First-principles data

Ta3Ti3N7 (R3, #146) | r²SCAN | modulus of rigidity 173 GPa | tensile modulus 429 GPa
Tm5Pb3Ge (P63/mcm) | PBEsol (remark: 4f levels left out) | calculated E_gap 0.00 eV
GaInN2 (Pmc2_1, #26) | HSE06 | calculated E_gap 1.63 eV; vs lab value: In0.5Ga0.5N (alloy, wurtzite, P63mc): band gap = 1.75 eV (film, 295 K, optical absorption)
Al3Au4 (I4/mmm, #139) | r²SCAN | calculated E_gap 0.00 eV
Hf3CaB8 (P6/mmm, #191) | LDA | formation enthalpy -0.89 eV/atom
Zn3Hg3Cs4Si2Se12 (C2/c, #15), temperature: 300 | r²SCAN | lattice thermal conductivity along the c axis at room temperature (BTE, r2SCAN) 0.26 W/(m·K)
GaRbSi7P2 (P2_1/c, #14) | Boltzmann equation in r2SCAN | off-diagonal share of the lattice thermal conductivity at room temperature from r2SCAN Boltzmann transport 6.15 % | κph anisotropy (most conductive over least conductive direction) at room temperature in r2SCAN 4.1 | κ_lat along the lowest-conductivity axis (T = 300 K, r²SCAN) 2.13 W/(m·K) | mean phonon Γ/ω (r2SCAN, 300 K) 0.6 % | isotropic average of the lattice thermal conductivity tensor at room temperature (Boltzmann transport, r2SCAN meta-GGA) 6.22 W/(m·K)
WVBa2O6 (Fm-3m, #225) | r2SCAN+U | bulk modulus B 141 GPa
MnSiP5 (Cm, #8) | PBEsol | magnetization M 0.00 μ_B/atom
HgCu2GeSeS3 (Cm, #8) | HSE06 | calculated Eg (direct) 0.97 eV
Ca5YPbCBiO (Pmmm, #47) | revTPSS | average volume per atom 23.6 Å^3/atom
ZnBeP4 (C222_1, #20) | r2SCANh | calculated E_gap 1.78 eV
ScAsS3 (Pnma, #62) | r²SCAN | magnetization M 0.00 μ_B/atom
GeSb3O6 (P21) | r2SCAN+rVV10 with the gap of HSE06, with independent particles | imaginary refractive index k of the film at 193 nm 1.22 | film refractive index at 193 nm 2.25
SnBaS3 (Pnma, #62) | r²SCAN | average volume per atom 24.9 Å^3/atom
ThLiSbO (P4/nmm, #129) | r²SCAN | formation enthalpy -2.18 eV/atom
TiNbVO6 (C2/m) | r²SCAN (remark: without LO-TO splitting) | highest phonon wavenumber at q = 0 (without LO–TO splitting) 871 cm^-1
GaInCuAgTe4 (I-4, #82), temperature: 900, bands: hse06, carriers: holes, doping: 19 | perturbation theory (r2SCAN) | electronic dielectric constant supplied to AMSET 10.9
C40 molybdenum disilicide (10-11) surface | r²SCAN | γ_surf 2.15 J m⁻²
OsTaSb3 (1 1 1) surface (P-4c2, #116) | r²SCAN | γ_surf 0.71 J m⁻²
In2ScS4 (P-3m1, #164) | r2SCAN+rVV10 | ρ_calc 3.91 g/cm³ | formation energy ΔEcp relative to the most competing phases 55 meV per atom | atomization energy per atom 4.33 eV/atom
ScTaO4 (Cmmm) | r²SCAN | ρ_calc 6.76 g/cm³ | atomization energy per atom 7.32 eV/atom
anti-bixbyite calcium nitride (1 1 1) surface | r²SCAN | ionization energy 2.38 eV
WC-type CrC (P-6m2), (11-21) surface, no spin | r²SCAN | workfunction 3.54 eV